We ran r²SCAN+rVV10 on fluorite CaF2 (-2% biaxial strain in the (001) plane) and found that its me* is 0.57 m_e.
We ran r2SCAN meta-GGA on antifluorite Li2Se [#225] (-1.6% uniaxial strain along [001]) and found that its me* is 0.38 m_e.
We ran r2SCAN meta-GGA on wurtzite ZnS [#186] (-2% biaxial strain in the (11-20) plane) and found that its me* is 0.21 m_e. Experimentally, unstrained ZnS (P63mc) has an electron mass of 0.28 m_e (experimental value quoted from Madelung's 1992 compilation).
When AgLi3Cl4 [#221] is calculated with DFT (PBE), the me* is 0.34 m_e.
When zinc blende BP (at 20 GPa) is calculated with r2SCAN meta-GGA, the me* is 0.30 m_e. In experiments on BP (zincblende, F-43m) at ambient pressure, the electron mass is 0.67 m_e (300 K).
When rock salt CaSe (-3% biaxial strain in the (001) plane) is calculated with AM05 (remark: doubtful), the me* is 0.36 m_e.
When MgO [Fm-3m] (+1.6% uniaxial strain along [001]) is calculated with DFT (PBE), the me* is 0.35 m_e.
We ran r2SCAN meta-GGA on InScYN3 [#107] and found that its me* is 0.34 m_e.
We ran DFT (PBE) on Li3As [#194] and found that its me* is 0.29 m_e.
We ran DFT (PBE) on rock-salt CaS [Fm-3m] (at 2 GPa) and found that its me* is 0.41 m_e.
When ScAlN2 [P4/mmm] (+1.2% uniaxial strain along [110]) is calculated with DFT (PBE), the me* is 0.24 m_e.
We ran BLYP on cubic BAs [#216] (-1.6% biaxial strain in the (111) plane) and found that its me* is 0.32 m_e.